Formula; Symmetry; Case; Theory; Remark; Result; measured
PbAg2GeO4; I222; -; PBEsol; -; "hole mass (harmonic mean over directions) 0.853 m_e; median energy of the optical transitions 4.587 eV"; -
Cd₂Mg₂S₃Se; C2, monoclinic; -; MN12-SX; -; hole mass (harmonic mean over directions) 0.622 m_e; -
LaBaNS; Pca2₁, orthorhombic; -; PBEsol; -; hole mass (harmonic mean over directions) 1.719 m_e; -
CsCl-type BaO; Pm-3m; -; LDA; -; hole mass (harmonic mean over directions) 0.827 m_e; -
CsHBr2; I4/mcm; +0.75% shear strain between [110] and [001]; r2SCAN; doubtful; hole mass (harmonic mean over directions) 1.298 m_e; -
Al₆BAs₇; R3m, rhombohedral; (0001) plane strained biaxially by +2.25%; PBEsol; doubtful: the gap is so narrow that the bands may be inverted; hole mass (harmonic mean over directions) 0.491 m_e; -
Ca2MnS3; C2/m; at 4 GPa; PBEsol; doubtful; hole mass (harmonic mean over directions) 0.929 m_e; -
3R-WS2; R3m; -; r2SCAN; -; hole mass (harmonic mean over directions) 0.709 m_e; WS2 (single layer, P63/mmc): hole mass = 0.4 m_e (monolayer, film, 110 K, ARPES)
reidite (ZrSiO₄); -; +1.5% equibiaxial strain in (110), other strain components zero; r2SCAN; -; "hole mass (harmonic mean over directions) 1.681 m_e; energy relative to the unstrained cell 6.902 meV/atom; mean in-plane stress, positive in tension 7.767 GPa"; -
ordered Si₀.₅Ge₀.₅C; P3m1, trigonal; P = 2 GPa; PBEsol; -; hole mass (harmonic mean over directions) 0.576 m_e; -
litharge (PbO); -; under +4.5% shear between [100] and [001]; optB86b-vdW; -; "hole mass (harmonic mean over directions) 2.788 m_e; energy relative to the unstrained cell 2.490 meV/atom; shear stress 0.879 GPa"; -
ordered GaSe₀.₆₂₅S₀.₃₇₅; P3m1, trigonal; -; LDA; -; hole mass (harmonic mean over directions) 0.339 m_e; -
MoMn₃O₆; R3̄, rhombohedral; -; r²SCAN+rVV10; doubtful: the gap is so narrow that the bands may be inverted; hole mass (harmonic mean over directions) 1.462 m_e; -
Tl₂SeCl₄Br₂; I4/mmm, tetragonal; (001) plane strained biaxially by +3%; r2SCAN; doubtful: two programs disagree under PBEsol; hole mass (harmonic mean over directions) 1.653 m_e; -
C₆H₆BrN; P2₁/m, monoclinic; P = 1.5 GPa; r²SCAN+D3(BJ); doubtful; hole mass (harmonic mean over directions) 3.689 m_e; -
Zn₂BePbS₄; P3m1, trigonal; keeping the PbBeZn₂Se₄ lattice; HLE17; -; hole mass (harmonic mean over directions) 0.679 m_e; -